Computed values

We ran r2SCAN+rVV10 on trigonal AlSiCN (P3m1, #156) and found that its density is 3.25 g/cm³, its energy above competing phases is 38 meV/atom and its cohesive energy is 6.23 eV/atom. We ran r2SCAN meta-GGA on trigonal Ca2BeSi3 (calcium beryllium silicide) (P3m1, #156) and found that its volume is 20 Å³/atom. When BaLa2BeO5 (I4/mcm) is calculated with DFT (PBEsol), the electronic permittivity is 4.84, the lowest optical vibration at Γ is 51 cm⁻¹, the highest vibration at Γ, with the longitudinal shift is 739 cm⁻¹ and the mean frequency of the polar vibrations is 193 cm⁻¹. Experimentally, LiRhAl2 (Fm-3m) has a volume of 13.35 Å³/atom (diffraction). We ran r2SCAN meta-GGA on cubic intermetallic LiRhAl2 (Fm-3m, #225) and found that its volume is 13 Å³/atom. We ran r2SCAN+rVV10 on monoclinic ordered W0.5Mo0.5O3 (Pc, #7) and found that its formation energy is -2.2 eV/atom. We ran r2SCAN meta-GGA on NaMgPO4 (Pca21) and found that its electronic permittivity is 2.24. We ran HSE06 hybrid DFT on BeB2Se4 (I-42m) and found that its calculated band gap is 2.1 eV. Experimentally, Sr2GeSe4 (Ama2) has a volume of 28.70 Å³/atom (diffraction). When monoclinic Sr2GeSe4 (P21, #4) is calculated with r2SCAN+rVV10, the volume is 28 Å³/atom. We ran a Pourbaix diagram (r2SCAN, with tabulated energies of ions and oxides) on Na2Pt2B (P4/mbm) (pH: 7) and found that its driving force to decompose in water at pH 7 and 1.23 V is 2.84 eV per atom, its share of its atoms other than O and H that dissolve or leave as gas at pH 7 and 1.23 V is 60 % and its volume of the solids with oxygen that it turns into at pH 7 and 1.23 V, over its own is 0.8. We ran r2SCAN, from the optical spectrum on orthorhombic Lu3CuC4 (lutetium copper carbide) (Immm, #71) and found that its plasma energy of the free electrons is 3.40 eV. We ran r2SCAN meta-GGA on 2H-CdI2 (P-3m1) and found that its net magnetic moment is 0.0 μB/atom. When LuCl3 (Cmcm) is calculated with r2SCAN, of the electrons alone, at long wavelengths, the birefringence is 0.197 and the refractive index is 1.900. We ran DFT (PBEsol) on cubic intermetallic ZrCu2Zn (Fm-3m, #225) and found that its formation energy is -0.2 eV/atom. When cubic BeGa2O4 (beryllium gallium oxide) (Fd-3m, #227) is calculated with DD-r2SCANH with spin-orbit coupling, the excess of the least direct gap over the band gap by DD-r2SCANH is 0.00 eV. We ran HSE06 hybrid DFT on Na3LuF6 (Cm) and found that its calculated least direct gap is 8.69 eV. When defect chalcopyrite HgGa2S4 is calculated with r2SCAN meta-GGA, the electronic permittivity by r2SCAN is 6.13.